Calculated properties

At the hybrid DFT (HSE06) level, Y2(SO4)3 (Pbcn) shows a computed minimum direct energy gap of 7.74 eV and a computed band gap with SOC of 7.74 eV.
According to hybrid DFT (HSE06), CsSeS (P-1) has a computed minimum direct energy gap of 1.79 eV and a computed band gap with SOC of 1.64 eV.
According to hybrid DFT (HSE06), antifluorite Rb2O has a computed minimum direct energy gap of 3.50 eV and a computed band gap with SOC of 2.77 eV.
According to hybrid DFT (HSE06), TiTcCoGe (F-43m) has a computed minimum direct energy gap of 0.89 eV, a computed band gap with SOC of 0.87 eV and a computed smallest direct gap including spin–orbit coupling (SOC) of 0.87 eV.
Measurements on As2S3 (P21/c) find a band gap of 2.6 eV (orpiment, approximate). Measurements on As2S3 (phase not stated) find a smallest direct gap of 2.9 eV (single crystal, optical absorption and reflectivity). At the hybrid DFT (HSE06) level, orpiment (As2S3) shows a computed minimum direct energy gap of 2.94 eV and a computed band gap with SOC of 2.72 eV.
According to hybrid DFT (HSE06), Sr7Mn4O15 (P21/c) has a computed minimum direct energy gap of 3.86 eV.
At the hybrid DFT (HSE06) level, SnOF2 (Pca21) shows a computed minimum direct energy gap of 4.15 eV, a computed band gap with SOC of 4.15 eV and a computed smallest direct gap including spin–orbit coupling (SOC) of 4.15 eV.
At the r2SCAN+rVV10 level, LaHICl (P63mc) shows a computed minimum direct energy gap of 3.78 eV and a computed band gap with SOC of 3.50 eV.
According to hybrid DFT (HSE06), BaNdCuO2(BO3) (P4bm) (remark: 4f levels left out) has a computed minimum direct energy gap of 3.65 eV.
According to hybrid DFT (HSE06), LiGaSnF6 (P312) has a computed minimum direct energy gap of 5.42 eV, a computed band gap with SOC of 5.16 eV and a computed smallest direct gap including spin–orbit coupling (SOC) of 5.24 eV.
At the hybrid DFT (HSE06) level, C5H7O2Tl (Iba2) shows a computed minimum direct energy gap of 4.01 eV, a computed band gap with SOC of 3.89 eV and a computed smallest direct gap including spin–orbit coupling (SOC) of 3.98 eV.
At the hybrid DFT (HSE06) level, Bi2PoO4Se (P4/mmm) shows a computed minimum direct energy gap of 2.10 eV, a computed band gap with SOC of 0.90 eV and a computed smallest direct gap including spin–orbit coupling (SOC) of 1.64 eV.
According to hybrid DFT (HSE06), Ag2PdBr4 (Cmce) has a computed minimum direct energy gap of 1.82 eV and a computed band gap with SOC of 1.64 eV.
According to hybrid DFT (HSE06), Na2AuTeI6 (P1) has a computed minimum direct energy gap of 0.72 eV.
At the hybrid DFT (HSE06) level, BiAsS3 (Pnma) shows a computed minimum direct energy gap of 1.18 eV, a computed band gap with SOC of 0.52 eV and a computed smallest direct gap including spin–orbit coupling (SOC) of 0.52 eV.
According to hybrid DFT (HSE06), Rb2TlNpBr6 (P21/c) has a computed minimum direct energy gap of 3.73 eV.
In experiments on Ba3GeS5 (orthorhombic, Pnma), the band gap is 3.0 eV (single crystal). At the hybrid DFT (HSE06) level, Ba3GeS5 (I4/mcm) shows a computed minimum direct energy gap of 2.74 eV and a computed band gap with SOC of 2.74 eV.
At the hybrid DFT (HSE06) level, Na3PdRh3S8 (R-3m) shows a computed minimum direct energy gap of 1.48 eV and a computed band gap with SOC of 1.45 eV.
At the hybrid DFT (HSE06) level, BiCuO(AsO4) (P-1) shows a computed minimum direct energy gap of 3.91 eV and a computed band gap with SOC of 3.84 eV.
At the hybrid DFT (HSE06) level, Ag3MgF6 (P21/c) shows a computed minimum direct energy gap of 1.66 eV.
According to GW (G0W0@r2SCAN), wolframite-type MnMoO4 has a computed minimum direct energy gap of 2.21 eV, a computed band gap with SOC of 2.09 eV, a quasiparticle weight at the valence band maximum of 0.68 and a quasiparticle weight at the conduction band minimum of 0.72.
At the hybrid DFT (HSE06) level, KYb(SO4)2 (P-1) shows a computed minimum direct energy gap of 4.07 eV.
At the hybrid DFT (HSE06) level, K2TiPoS2 (Cmcm) shows a computed minimum direct energy gap of 1.14 eV, a computed band gap with SOC of 1.00 eV and a computed smallest direct gap including spin–orbit coupling (SOC) of 1.00 eV.
According to hybrid DFT (HSE06), K2MgPuSe4 (P2/m) has a computed minimum direct energy gap of 1.58 eV.
At the hybrid DFT (HSE06) level, Mg4ZnO4(OH)2 (P-3m1) shows a computed minimum direct energy gap of 5.21 eV and a computed band gap with SOC of 5.20 eV.
According to hybrid DFT (HSE06), Rb6MgBr8 (Fm-3m) has a computed minimum direct energy gap of 5.24 eV, a computed band gap with SOC of 5.04 eV and a computed smallest direct gap including spin–orbit coupling (SOC) of 5.06 eV.
Experiment gives Ba2ZnS3 (Pnma) a band gap of 3.18 eV (powder, optical absorption spectrum). At the hybrid DFT (HSE06) level, Ba2ZnS3 (Pnma) shows a computed minimum direct energy gap of 2.99 eV and a computed band gap with SOC of 2.96 eV.
According to hybrid DFT (HSE06), CuHgInTe3 (Cm) has a computed minimum direct energy gap of 0.55 eV, a computed band gap with SOC of 0.32 eV and a computed smallest direct gap including spin–orbit coupling (SOC) of 0.32 eV.
Experiment gives CuPS3 (P42/mnm) a band gap of 2.2 eV (298 K, UV-vis diffuse reflectance). According to hybrid DFT (HSE06), CuPS3 (P42/mnm) has a computed minimum direct energy gap of 2.39 eV and a computed band gap with SOC of 2.23 eV.
At the hybrid DFT (HSE06) level, CaFeSiO4·H2O (Cc) shows a computed minimum direct energy gap of 3.37 eV.
At the hybrid DFT (HSE06) level, Rb4CuAuAs2 (C2/m) shows a computed minimum direct energy gap of 1.73 eV, a computed band gap with SOC of 1.69 eV and a computed smallest direct gap including spin–orbit coupling (SOC) of 1.69 eV.
At the hybrid DFT (HSE06) level, AgPdSbS3 (P212121) shows a computed minimum direct energy gap of 1.66 eV, a computed band gap with SOC of 1.59 eV and a computed smallest direct gap including spin–orbit coupling (SOC) of 1.64 eV.